Computed values

3R-MoSSe (space group R3m), sheet, 4 layers by SCAN (remark: doubtful) → ionisation energy 3.77 eV
(100) BAlN2 surface (space group Pmn21, orthorhombic), 12.7 Å thick by PBE → ionisation energy 5.00 eV
ZrSSe (space group P63mc), sheet, 1 layer by RPBE → ionisation energy 6.50 eV
(100) rutile hafnium dioxide surface, 9.6 Å thick by PBEsol → ionisation energy 7.73 eV
roquesite (copper indium sulfide), (110) surface, 3.9 Å thick by HSE03 → ionisation energy 5.95 eV; vs expt.: CuInS2 (I-42d): ionisation energy 5.05 eV
Si (silicon), (001) surface, d_slab = 14.9 Å, hydrogen termination by LDA → ionisation energy 5.01 eV
(110) zincblende cuprous chloride surface (space group F-43m, cubic), 11.2 Å thick by LDA → ionisation energy 5.66 eV
TiSe2, Hf substituting for Ti in a sheet, 1 in 12 by r²SCAN → ionisation energy 5.44 eV
vacancy-ordered double perovskite cesium hexachlorostannate(IV), (111) surface, 17.9 Å thick by HSE06@PBE → ionisation energy 7.85 eV
Re3Se4Cl (space group P-1, triclinic), nanosheet, 1L by r²SCAN+rVV10 → ionisation energy 6.61 eV
(001) CdAs surface (space group Pbca, orthorhombic), 4.1 Å thick by r²SCAN → ionisation energy 4.74 eV
(11-20) α-germanium monotelluride surface (space group R3m, rhombohedral), 8.3 Å thick by PBEsol → ionisation energy 4.63 eV
Janus PtSSe, nanosheet, 1L by MS2 (remark: doubtful) → ionisation energy 6.54 eV
(11-20) MgZnSe2 surface (space group P3m1, trigonal), 10.2 Å thick by HSE06@PBE → ionisation energy 6.61 eV
PbTe (lead(II) telluride) (space group P63/mmc, hexagonal), (010) surface, 7.7 Å thick by PBEsol → ionisation energy 4.71 eV; vs expt.: PbTe (Fm-3m): ionisation energy 5 eV (photoemission threshold)
BiSbTe3 (space group P2/m, monoclinic), nanosheet, 2L by optB88-vdW → ionisation energy 4.93 eV
(100) YSc2InN4 surface (space group I4/mmm, tetragonal), 9.3 Å thick by PBEsol → ionisation energy 3.74 eV
(11-20) wurtzite tin carbide surface (space group P63mc, hexagonal), d_slab = 8.9 Å, hydrogen termination by HSE06@PBE → ionisation energy 5.10 eV
orthorhombic germanium monoselenide, nanosheet, 3L by HSE06@PBE → ionisation energy 4.81 eV; vs expt.: GeSe (orthorhombic (GeS-type, Pnma)): ionisation energy 5.47 eV (photoemission)
(11-20) Zn2SeTe surface (space group P3m1, trigonal), 8.2 Å thick by LDA → ionisation energy 5.67 eV
AlN (space group Fm-3m), (001) surface, 4.0 Å film by PBEsol → ionisation energy 5.02 eV; vs expt.: AlN (P63mc): ionisation energy 9.5 eV (air-exposed epitaxial film, unchanged after sputter and anneal, synchrotron ARUPS)
Sn2PtSSe5, nanosheet by r²SCAN (remark: doubtful) → ionisation energy 5.99 eV
ZrSnS4 (space group Imma), (110) surface, 7.6 Å film by LDA → ionisation energy 6.32 eV
ZnTe (zinc telluride), (110) surface, 12.9 Å thick by PBE → ionisation energy 5.10 eV; vs expt.: ionisation energy 5.76 eV ((110) face)
InGaSSe (space group R3m, rhombohedral), nanosheet, 1L by LDA (remark: doubtful) → ionisation energy 6.53 eV
(010) SnGeTe2 surface (space group Cm, monoclinic), 6.4 Å thick by revPBE → ionisation energy 4.65 eV
(010) BeCd2SSe2 surface (space group Imm2, orthorhombic), 6.1 Å thick by PBE → ionisation energy 5.18 eV
WSTe (space group P63mc, hexagonal), nanosheet, 2L by r²SCAN (remark: doubtful) → ionisation energy 3.15 eV
(100) Cd2Hg3SeTe4 surface (space group Imm2, orthorhombic), 6.8 Å thick by LAK → ionisation energy 5.21 eV
In3GaSe3S, nanosheet by LDA (remark: doubtful) → ionisation energy 6.31 eV
(100) LaLuS3 surface (space group P21/m, monoclinic), 6.9 Å thick by PBE → ionisation energy 5.44 eV
SiH (space group P-3m1, trigonal), nanosheet, 2L by PBE0@PBE → ionisation energy 5.87 eV